{"formula": "Sn4Cu(110) surface", "sg": "Ccce", "case": "film 11.1 angstroms in thickness", "xc": "DFT (PBEsol)", "vacuum work function [eV]": 4.21}
{"formula": "SnSi3", "sg": "R3m", "case": "Ga substitutional on Sn (Ga_Sn), substitution level 1/7", "xc": "DFT-LDA", "substitution energy [eV]": -0.26}
{"formula": "Hf3Zr2N5", "sg": "Immm", "xc": "PET-OMAD-S (machine-learned potential)", "VRH shear modulus G [GPa]": 147.6, "Young's modulus E in the Hill approximation [GPa]": 371.7, "isotropic Poisson ratio (VRH)": 0.259, "vL (polycrystal) [km s⁻¹]": 6.325, "shear sound speed (polycrystalline) [km s⁻¹]": 3.607, "Debye characteristic temperature from elastic data [K]": 528.3}
{"formula": "MgO2", "sg": "Pa-3", "xc": "r2SCAN meta-GGA", "a [Å]": 4.826, "measured": "MgO2 (Pa-3): a = 4.839 Å (nanostructure, powder XRD matched to a JCPDF card)"}
{"formula": "AlGaAg2S4", "sg": "I-4", "case": "neutral vacancy on the S sublattice (V_S), 32-atom supercell", "xc": "DFT (PBEsol)", "average outward displacement of the defect's nearest neighbors [Å]": -0.617, "displacement d_max of the most displaced host atom [Å]": 1.078}
{"formula": "zinc germanate(110) surface", "sg": "I-42d", "case": "film 7.6 angstroms in thickness", "xc": "DFT (PBE)", "E_vac − E_VBM [eV]": 7.44}
{"formula": "6H-zinc sulphide(10-10) surface", "case": "film 4.3 angstroms in thickness", "xc": "DFT-LDA", "EA [eV]": 4.38, "measured": "ZnS (phase not stated): electron affinity = 3.9 eV (300 K)"}
{"formula": "Sn2CuPd", "sg": "R3", "xc": "r2SCAN meta-GGA", "DOS near EF (about ±0.4 eV) [states/eV per atom]": 0.370}
{"formula": "sulvanite Cu3NbS4", "sg": "P-43m", "case": "neutral Nb vacancy, 32-atom cell, from the pure elements", "xc": "r2SCAN meta-GGA", "energy of formation [eV]": 6.22}
{"formula": "Ti4CrFe2Ni", "sg": "R3m", "case": "(11-20) surface, 10.6 Å film", "xc": "DFT (PBE)", "remark": "doubtful", "vacuum work function [eV]": 4.40}
{"formula": "cesium platinum iodide", "sg": "Fm-3m", "xc": "PBE0", "calculated max. energy gap near EF [eV]": 1.927, "calculated occupied-unoccupied gap [eV]": 1.927, "measured": "band gap = 1.3 eV (powder, experimental gap)"}
{"formula": "In5P3Bi2", "sg": "I-4m2", "xc": "DFT (PBEsol)", "remark": "doubtful", "DOS near EF (about ±0.4 eV) [states/eV per atom]": 0.094}